monoclinic Cu5CdO6 [Cm, monoclinic]
functional: DFT-PBEsol
crystallographic density D_x: 6.277 g cm⁻³
average nearest-neighbor distance: 1.939 angstrom
lattice constant a: 12.08 angstrom
b-axis length: 3.342 angstrom
unit-cell parameter c: 7.273 angstrom
lattice angle β of the conventional cell: 108.5 °

MgZnSSe [P3m1]
functional: DFT-PBE
lowest zone-center optical phonon frequency (negative if imaginary): 69.57 1/cm

trigonal GaInN2 [P3m1, trigonal], +2.4% shear, axes [0001] and [1-100]
functional: DFT-PBEsol
strain-induced change in total energy: 1.448 meV/atom
shear stress: 1.446 GPa

monoclinic Sn4AuIn4Ag [C2, monoclinic], at the lattice parameters of CuIn4AuSn4
functional: DFT-PBEsol
average nearest-neighbor distance: 2.810 angstrom
mean bond length between the Ag site and its 8 nearest neighbours: 2.822 angstrom

monoclinic TaLaBa2O6 [C2/m, monoclinic], -2% isotropic strain within the (001) plane
functional: PET-MAD-S 1.6 (machine-learned potential)
strain-induced change in total energy: 6.839 meV/atom
average of the two in-plane principal stresses (tension taken as positive): -3.437 GPa

tetragonal Al9RuAgIr [P4mm, tetragonal]
functional: DFT-PBE
V/N: 15.2 Å3/atom

germanium telluride, 2D slab
functional: DFT-PBE
average nearest-neighbor distance: 2.738 angstrom
thickness d from the bottommost to the topmost atom: 3.038 angstrom
lattice constant a: 4.241 angstrom
b-axis length: 4.391 angstrom
mean bond length between the Te site and its 3 nearest neighbours: 2.828 angstrom

wurtzite aluminum antimonide
functional: r²SCAN+D4
lowest zone-center optical phonon frequency (negative if imaginary): 51.28 1/cm

tetragonal CdSnO2 [P4mm, tetragonal]
functional: PBE+D3(BJ)
hole effective mass m_h* harmonically averaged over directions: 0.731 m₀

GeSi11 [Pmm2]
functional: DFT (LDA)
remark: doubtful
m_e*: 0.26 m₀

cobalt chloride, 2D slab, uniaxial ΔL/L_0 = +2% along the in-plane direction orthogonal to a shortest lattice vector
functional: HSEsol
remark: doubtful: the step to a band edge, which was taken from another method's bands, may not hold here
calculated energy band gap: 3.94 eV

Ga4Se3S [P3m1]
functional: hybrid DFT (HSE06)
calculated E_g^dir: 1.891 eV

bcc niobium
functional: revPBE
V/N: 18.4 Å3/atom
measured: volume 18.56 Å³/atom (diffraction)

trigonal barium antimonate [P-31m, trigonal], +1.6% isotropic strain within the (0001) plane
functional: DFT-PBEsol
relative change in the (0001) interplanar spacing: -1.539 %

NaAgHgTe2 [P-4m2]
functional: DFT-PBEsol
remark: doubtful
stiffness matrix element C44: 13.67 GPa
Poisson's ratio (Voigt–Reuss–Hill average): 0.354
polycrystalline longitudinal elastic wave velocity v_l: 2.903 km/s
isotropic aggregate V_S: 1.379 km/s
Debye characteristic temperature from elastic data: 149.3 K

LuYAl2O6 [Imm2]
functional: AM05
hole effective mass m_h* harmonically averaged over directions: 1.032 m₀